Computed values

Task: estimate the r²SCAN result for Fe$_{4}$B [P4/mbm].
Answer: cell volume per atom 10 Å^3/atom

Task: estimate the r2SCAN+U result for alpha-MnSO$_{4}$.
Answer: cell volume per atom 12 Å^3/atom
Experiment gives it a volume of 12.09 Å³/atom (diffraction).

Task: estimate the HSE result for Ag$_{5}$Cl$_{7}$ [P1].
Answer: cell volume per atom 25 Å^3/atom

Task: estimate the r²SCAN result for Fe4CoRhIr2 [R-3m].
Answer: cell volume per atom 13 Å^3/atom

Q: What does r²SCAN give for Mn$_{5}$NiRhPd [P4/mmm]?
A: The cell volume per atom is 14 Å^3/atom.

Task: estimate the GGA-PBE result for SmRh$_{2}$Al$_{3}$ [P6/mmm].
Answer: cell volume per atom 18 Å^3/atom

Task: estimate the optB86b-vdW result for 3R-TaSe$_{2}$.
Answer: cell volume per atom 22 Å^3/atom
Experimentally, TaSe2 (P63/mmc) has a volume of 21.75 Å³/atom (diffraction).

Task: estimate the r2SCAN+rVV10 result for InGaS$_{3}$ [Cmc2$_{1}$].
Answer: cell volume per atom 22 Å^3/atom